Crystal & Symmetry & System & Functional & Remark & Result & expt. \\
\hline
Mg₂Al₂CdS₆ & C2/m, no. 12 & - & PET-OMat-S (machine-learned potential) & - & lowest optical phonon at the zone centre (negative if imaginary) 73.54 cm⁻¹ & - \\
C₆H₁₂O₆Re₂S₂ & P1̄, no. 2 & - & hybrid DFT (HSE06) & - & computed smallest direct gap 3.289 eV & - \\
B₂Al₄As₅P & P3m1, no. 156 & - & optB88-vdW & - & computed band gap 0.50 eV & - \\
carbon (C) & C2/m, no. 12 & +0.5% uniaxial strain along [100] & DFT-PBEsol & - & hole mass (harmonic mean over directions) 0.531 m_e; energy relative to the unstrained cell 0.503 meV/atom; uniaxial stress, positive in tension 5.642 GPa & unstrained C (diamond, Fd-3m): hole mass = 0.75 m_e (Hall effective mass) \\
ZnHg3S4 & R3m & - & DFT-PBEsol & - & formation energy -0.31 eV per atom & - \\
C4H10Cl2N6O4Zn & P21/c & at 8 GPa & DFT-PBEsol & - & volume 8.3 Å³ per atom & C4H10Cl2N6O4Zn (P21/c) at ambient pressure: volume = 10.23 Å³/atom (diffraction) \\
InGaAlP3 & I4mm & on the lattice of InGaAlAs3 & SCAN & - & computed band gap 0.00 eV & - \\
CoPd₃In₂ & Cm, no. 8 & on the lattice of CoCu3In2 & hybrid DFT (HSE06) & - & net magnetic moment 0.31 μB per atom & - \\
Ni₆GaAl₅ & Cmmm, no. 65 & - & r²SCAN+rVV10 & doubtful: it includes the strain energy of another functional's geometry & formation energy -0.62 eV per atom & - \\
Ag₂MgSiO₄ & I4̄, no. 82 & at 8 GPa & DFT (r2SCAN) & - & volume 12.2 Å³ per atom & - \\
BeZn₃Se₄ & I4̄2m, no. 121 & - & PET-MAD-S 1.6 (machine-learned potential) & - & volume 21.2 Å³ per atom & - \\
CsK₅P₂ & P3m1, no. 156 & on the lattice of RbK5P2 & HSEsol & - & mean electron effective mass 0.20 electron masses & - \\